DFT results

Within rMS-RPBEl, VB₂ (vanadium diboride) (R-3m, No. 166) is found to have a volume of 8.4 Å³ per atom. Measurements on VB2 (P6/mmm) find a volume of 7.82 Å³/atom (diffraction).
Within r2SCAN, AgCu₂O₄ (Imma, No. 74) (-1% isotropic strain within the (010) plane) is found to have a volume of 12.5 Å³ per atom.
Ti4RuFe3 (I4/mmm) was studied in SevenNet-l3i5 (machine-learned potential), where its volume equals 13.3 Å³ per atom.
Ta4PdCu (P4/mmm) was studied in r2SCAN, where its volume equals 16.4 Å³ per atom.
Within HSEsol, ZrPdAuIn (F-43m, No. 216) is found to have a volume of 18.1 Å³ per atom.
Within HISS, Fe₃RhPt₂ (P3m1, No. 156) is found to have a volume of 14.2 Å³ per atom.
Co₂Pt₇ (P-31m, No. 162) was studied in r2SCAN, where its volume equals 14.6 Å³ per atom.
Co₂BiSbO₈ (Immm, No. 71) was studied in MACE-MPA-0 (machine-learned potential), where its volume equals 11.8 Å³ per atom.
Within optPBE-vdW, CaAg₂S₄ (I4₁/a, No. 88) is found to have a volume of 21.8 Å³ per atom.
Mo₂VTe₄ (P-1, No. 2) was studied in r2SCAN (remark: doubtful), where its volume equals 23.7 Å³ per atom.
Within rev-vdW-DF2, PbSnSe2 (P-1) is found to have a volume of 27.8 Å³ per atom.
beta-KrF2 (P42/mnm) was studied in SevenNet-l3i5+D3(BJ) (machine-learned potential), where its volume equals 21.4 Å³ per atom.
ordered Na₀.₅Li₀.₅NbSe₂ (P-3m1, No. 164) was studied in PET-OMat-S (machine-learned potential), where its volume equals 19.7 Å³ per atom.
MgLa₂VO₆ (R-3, No. 148) was studied in PET-OMat-S (machine-learned potential), where its volume equals 12.3 Å³ per atom.
wurtzite-kesterite Ag₂ZnSiS₄ ([001] axis strained uniaxially by +0.5%) was studied in HSE06, where its volume equals 21.1 Å³ per atom.
Within HSE06, Mn₅Fe (Cm, No. 8) (+0.8% isotropic strain within the (100) plane) is found to have a volume of 10.2 Å³ per atom.